Formula  Space group  expt.  Method  Result
Li$_{2}$Te$_{2}$O$_{5}$  P2$_{1}$/c, no. 14  -  HSE06  calculated E$_{g}$ (direct) 4.50 eV
titanium vanadium oxide TiV$_{2}$O$_{4}$  Fd$\bar{3}$m, no. 227  -  HSE06  calculated E$_{g}$ (direct) 2.01 eV
Tl$_{2}$SnAs$_{2}$S$_{6}$  P$\bar{3}$, no. 147  optical gap = 1.68 eV (at an unstated temperature, by diffuse reflectance), band gap = 1.68 eV (powder, diffuse reflectance)  HSE06  calculated E$_{g}$ (direct) 1.80 eV; calculated band-gap energy (incl. SOC) 1.64 eV
UO3  Pm-3m  UO3 (P21): band gap = 2.17 eV (experimental value quoted from Idriss)  HSE06  calculated E$_{g}$ (direct) 3.59 eV
langasite-type La$_{3}$Ga$_{5}$ZrO$_{14}$  -  -  HSE06  calculated E$_{g}$ (direct) 5.66 eV; calculated band-gap energy (incl. SOC) 5.58 eV; mass density 5.82 g/cm³; formation energy with respect to competing phases -1 meV per atom
ferberite (FeWO$_{4}$)  -  -  HSE06  calculated E$_{g}$ (direct) 2.01 eV; calculated band-gap energy (incl. SOC) 1.99 eV
spinel MgSc$_{2}$S$_{4}$  -  band gap = 3.0 eV (powder, 300 K, optical)  r2SCAN  calculated E$_{g}$ (direct) 1.99 eV
CrSb2S4Br  C2/m  -  HSE06  calculated E$_{g}$ (direct) 1.77 eV; calculated band-gap energy (incl. SOC) 1.74 eV
magnesium molybdenum oxide Mg$_{3}$MoO$_{6}$  R3, no. 146  -  r2SCANh  calculated E$_{g}$ (direct) 3.84 eV; mass density 4.24 g/cm³; formation energy with respect to competing phases 48 meV per atom
Sr$_{2}$(O$_{2}$)F$_{2}$  C2/m, no. 12  -  HSE06  calculated E$_{g}$ (direct) 5.34 eV
SrAs2O6  P-31m  -  HSE06  calculated E$_{g}$ (direct) 5.99 eV; mass density 4.96 g/cm³; formation energy with respect to competing phases -80 meV per atom
calcium magnesium oxide CaMg$_{3}$O$_{4}$  Cmmm, no. 65  -  r2SCAN  calculated E$_{g}$ (direct) 4.97 eV